GeSi3 (space group P3m1), -1% biaxial strain in the (0001) plane; Tersoff (force field); volume 20.3 Å³ per atom
InGaPAs (space group P3m1); SevenNet-0 (machine-learned potential); volume 24.9 Å³ per atom
AlB2-type ZrB₂, at 2.5 GPa; RPBE; volume 10.3 Å³ per atom; vs measured: ZrB2 (P6/mmm) at ambient pressure: volume 10.18 Å³/atom (diffraction)
Hf₂CN (space group R3̄m); DFT-PBEsol; volume 11.8 Å³ per atom
Ti (space group P6/mmm), at 8 GPa; DFT-r2SCAN; volume 16.0 Å³ per atom; vs measured: Ti (P63/mmc) at ambient pressure: volume 17.66 Å³/atom (diffraction)
ordered Zr₀.₅Ti₀.₅C (space group P4/nmm), 2:2 superlattice; PET-OMat-S (machine-learned potential); volume 11.7 Å³ per atom
stishovite (SiO₂) (space group P4₂/mnm), +2% [100] uniaxial strain; RPBE+D3; volume 8.1 Å³ per atom; vs measured: unstrained SiO2 (P42/mnm): volume 7.76 Å³/atom (diffraction)
Sc2AlN3 (space group P3m1); AM05; volume 13.0 Å³ per atom
Ta2NbC3 (space group I4/mmm); DFT-PBEsol; volume 11.0 Å³ per atom
D022 TaAl₃ (space group I4/mmm); EAM (force field); volume 16.8 Å³ per atom; vs measured: volume 15.75 Å³/atom (293 K, diffraction)
SrPb₃ (space group Pm3̄m); DFT-PBE; volume 33.2 Å³ per atom; vs measured: SrPb3 (P4/mmm): volume 30.84 Å³/atom (diffraction)
fluorite-type AuIn₂, at 2 GPa; DFT-PBEsol; volume 22.6 Å³ per atom; vs measured: AuIn2 (Fm-3m) at ambient pressure: volume 22.91 Å³/atom (diffraction)
ordered Hf₀.₇₅Ti₀.₂₅N (space group Pm3̄m); vdW-DF-cx; volume 11.0 Å³ per atom
W₃Ta (space group P4₂/mmc); MACE-MPA-0 (machine-learned potential); volume 16.8 Å³ per atom
Pb₃NBi (space group Pm3̄m); PET-OMAD-S (machine-learned potential); volume 25.6 Å³ per atom
Ta2RuAg (space group I4/mmm); PET-OMAD-S (machine-learned potential); volume 16.0 Å³ per atom
CuAu-ordered GaAs₀.₅P₀.₅ (space group P4̄m2); DFT-r2SCAN; volume 21.4 Å³ per atom
NaYSe₂ (space group R3̄m); DFT-PBEsol; volume 24.9 Å³ per atom
YGaN₂ (space group P4̄m2), ε_biax = +1.5% in the (110) plane; PET-MAD-S 1.6 (machine-learned potential); volume 14.7 Å³ per atom
HfP₂ (space group P6/mmm); DFT-r2SCAN; volume 15.9 Å³ per atom
AuCuAl₂ (space group P3m1); DFT-PBEsol; volume 15.1 Å³ per atom
Nowotny–Juza LiZnAs; PET-MAD-S 1.6+D3(BJ) (machine-learned potential); volume 16.7 Å³ per atom
perovskite KMgF₃, ε_biax = +0.8% in the (001) plane; r²SCAN+rVV10; volume 12.5 Å³ per atom; vs measured: unstrained KMgF3 (Pm-3m): volume 12.70 Å³/atom (diffraction)
TiSiC₂ (space group P3m1), +2% [11̄00] uniaxial strain; MACE-MPA-0 (machine-learned potential); volume 11.7 Å³ per atom
CsCl-type GaRu; DFT-r2SCAN; volume 13.5 Å³ per atom; vs measured: volume 13.64 Å³/atom (diffraction)
MoB (space group P6̄m2); DFT-PBEsol; volume 11.1 Å³ per atom; vs measured: MoB (I41/amd): volume 10.23 Å³/atom (diffraction)
GaAlNP (space group Pmm2); PET-MAD-S 1.6 (machine-learned potential); volume 15.1 Å³ per atom
Sc₄Bi₃Sb (space group Pm3̄m); DFT-PBEsol; volume 25.8 Å³ per atom
ordered Ta₀.₅Nb₀.₅C (space group P3̄m1); DFT-PBE; volume 11.9 Å³ per atom
Na3As-type Li₃P; DFT-r2SCAN; volume 14.5 Å³ per atom; vs measured: volume 14.63 Å³/atom (167 K, diffraction)
Ruddlesden-Popper Sr₂TiO₄, at 8 GPa; rigid-ion Morse (force field); volume 13.1 Å³ per atom; vs measured: Sr2TiO4 (I4/mmm) at ambient pressure: volume 13.58 Å³/atom (diffraction)
CuAu-type In₀.₅Ga₀.₅P; LAK; volume 23.8 Å³ per atom